tetragonal Y4Zn4AlPb [P4/m] (-0.8% biaxial strain in the (100) plane) was studied in r²SCAN, where its volume equals 22 A^3/atom.

Within PBEsol, BiF3 [P63/mmc] is found to have a volume of 13 A^3/atom. Experiment gives BiF3 (Fm-3m) a volume of 12.10 Å³/atom (295 K, diffraction).

rhombohedral Co2Ni2Cu [R3m] was studied in r²SCAN, where its volume equals 11 A^3/atom.

trigonal Mg2In2Se3Te2 [P-3m1] was studied in PET-OMat-S+D3(BJ) (machine-learned potential), where its volume equals 28 A^3/atom.

tetragonal Mg4Pd3In [P4/mmm] was studied in PBEsol, where its volume equals 17 A^3/atom.

monoclinic La4SeS4 [C2/m] was studied in r²SCAN, where its volume equals 30 A^3/atom.

BaCu2TiS4 [I222] (at 3 GPa) was studied in r²SCAN, where its volume equals 21 A^3/atom.

Within r²SCAN, trigonal BaFeSeO6 [P312] is found to have a volume of 13 A^3/atom.

Mn6FeInO2 [Fm-3m] was studied in SevenNet-0 (machine-learned potential), where its volume equals 17 A^3/atom.

Within HSE06, Ba2YAgO4 [P4/mmm] (at 20 GPa) is found to have a volume of 17 A^3/atom.

monoclinic Hf2Nb2C3 [C2/m] was studied in PBEsol, where its volume equals 13 A^3/atom.

Within optB88-vdW, orthorhombic Ta2MoO8 [Cmm2] (at 5 GPa) is found to have a volume of 14 A^3/atom.

orthorhombic Hf4NbMoN6 [Amm2] was studied in PBEsol, where its volume equals 11 A^3/atom.

Within PET-OMat-S (machine-learned potential), monoclinic Hf2TaW6 [C2/m] is found to have a volume of 17 A^3/atom.

Within optPBE-vdW, monoclinic HfSn2TiS8 [C2/m] (+1.2% biaxial strain in the (001) plane) is found to have a volume of 24 A^3/atom.

Within PBEsol, tetragonal PbSnTe2 [P4/mmm] is found to have a volume of 32 A^3/atom.

Within r2SCAN+D3(BJ), rhombohedral CAl4I6O [R3m] is found to have a volume of 35 A^3/atom.

Within PBEsol, tetragonal VCrNi12In2 [I4/mmm] is found to have a volume of 12 A^3/atom.

Within PET-OMat-S (machine-learned potential), orthorhombic Ti2W5 [Fmmm] (-1.5% biaxial strain in the (001) plane) is found to have a volume of 16 A^3/atom.

VCd3 [Pm-3m] was studied in AM05 (remark: not the ground state), where its volume equals 18 A^3/atom.

monoclinic Y2CoMnCSi2 [Cm] was studied in PBEsol, where its volume equals 15 A^3/atom.

orthorhombic RuCo5 [Cmmm] was studied in HSE06 (remark: doubtful: it relaxed to a cell whose proportions differ from the given one's by over 8%), where its volume equals 12 A^3/atom.

tetragonal NaBaTeF [P4/nmm] was studied in PET-MAD-S 1.6+D3(BJ) (machine-learned potential), where its volume equals 27 A^3/atom.

Within r²SCAN, D019 Ti3Al (-1.2% biaxial strain in the (10-10) plane) is found to have a volume of 16 A^3/atom. Measurements on unstrained Ti3Al (P63/mmc) find a volume of 16.72 Å³/atom (300 K, diffraction).